Computed values

## CaLi2 (P4/mmm)
r2SCAN results
average volume per atom: 28.9 Å³ per atom
experiment: CaLi2 (Fd-3m): volume = 28.94 Å³/atom (diffraction)

## AlPtHfLi (F-43m)
r2SCAN results
average volume per atom: 15.6 Å³ per atom

## BePtNi2Co2 (P4/mmm)
r2SCAN results
average volume per atom: 11.0 Å³ per atom

## CuDy2O4 (I4/mmm)
r2SCAN results
average volume per atom: 12.2 Å³ per atom

## BaFeSiH6 (P-6m2)
r2SCAN results
average volume per atom: 9.4 Å³ per atom

## H3PO2 (P21)
r2SCAN+D4 results
average volume per atom: 10.3 Å³ per atom

## PdMnNd2O6 (P21/c)
r2SCAN+U results
average volume per atom: 12.3 Å³ per atom

## delta′-strontium metasilicate
r2SCAN results
average volume per atom: 13.7 Å³ per atom
experiment: SrSiO3 (C2/c): volume = 14.92 Å³/atom (293 K, diffraction)

## In2BaPo4 (Cccm)
r2SCAN results
average volume per atom: 41.5 Å³ per atom

## WCa2PN5 (P2)
PBEsol results
average volume per atom: 14.8 Å³ per atom

## Cr3MnZn2O8 (P2/c)
r2SCANh results
average volume per atom: 10.3 Å³ per atom

## thallium cadmium chloride (TlCdCl3) (Pnma)
PBE results
average volume per atom: 28.3 Å³ per atom
experiment: volume = 26.44 Å³/atom (diffraction)

## CoCeP (P63/mmc), spin polarization neglected
r2SCAN results
average volume per atom: 17.1 Å³ per atom

## Ti2BiKO6 (Amm2), spin polarization neglected
r2SCAN results
average volume per atom: 12.3 Å³ per atom

## Pt2HfMgSb2 (I-42d)
r2SCAN results
average volume per atom: 21.2 Å³ per atom

## FeNiOF3 (P-421m)
r2SCAN+U results
average volume per atom: 11.1 Å³ per atom

## Be2Zr3C4 (R-3m)
r2SCAN results
average volume per atom: 11.1 Å³ per atom

## ZnMoF6 (R-3)
r2SCAN+U results
average volume per atom: 13.1 Å³ per atom

## Pd3Mn13Ba8O40 (P2/m)
HSE06 results
average volume per atom: 12.9 Å³ per atom

## TaAu2CuSe4 (P-42m)
r2SCAN+D4 results
average volume per atom: 25.6 Å³ per atom

## CoMn (Pm-3m)
r2SCAN results
average volume per atom: 12.3 Å³ per atom

## CuLi2P (P63/mmc)
r2SCAN+rVV10 results
average volume per atom: 13.2 Å³ per atom
experiment: volume = 13.67 Å³/atom (150 K, diffraction)

## Al2Tm5Si (Fmmm)
r2SCAN results
average volume per atom: 24.0 Å³ per atom

## W2Ta2LiB5 (Cmcm)
PBE results
average volume per atom: 10.6 Å³ per atom